Simulation summary

LuScSe2 [P4/mmm] was studied in DFT-r2SCAN, where its enthalpy of formation equals -1.8 eV/atom. Li2BiSe2Br [P-3m1] was studied in DFT-PBEsol, where its enthalpy of formation equals -1.0 eV/atom. MoPt2-type VPt2 [Immm] was studied in DFT-r2SCAN, where its enthalpy of formation equals -0.6 eV/atom. In the lab, it shows a formation enthalpy of -111.6 kJ/mol (direct synthesis calorimetry at 1473 K). Cs3Pt2Ge2I [Cmcm] was studied in r2SCAN+rVV10, where its enthalpy of formation equals -0.7 eV/atom. Within DFT-r2SCAN, Hf2PS [P-6m2] is found to have an enthalpy of formation of -1.5 eV/atom. LuAu4Al4 [P4/mmm] was studied in DFT-PBE, where its enthalpy of formation equals -0.5 eV/atom. Within DFT-r2SCAN, CsLiO2 [Cmcm] is found to have an enthalpy of formation of -1.3 eV/atom. TlGaSe2 (thallium gallium diselenide) [I4/mcm] was studied in DFT-r2SCAN, where its enthalpy of formation equals -0.7 eV/atom. monoclinic gallium(III) sulfide [Cc] was studied in DFT-r2SCAN, where its enthalpy of formation equals -0.8 eV/atom. Experimentally, it has a formation enthalpy of -122.8 kcal/mol (298 K). YCuSi [P63/mmc] was studied in DFT-r2SCAN, where its enthalpy of formation equals -0.7 eV/atom. Within DFT-r2SCAN, Hf3NbC4 [Pm-3m] is found to have an enthalpy of formation of -1.0 eV/atom. Hg5P2Cl4 [I-4] was studied in r2SCAN+rVV10, where its enthalpy of formation equals -0.5 eV/atom.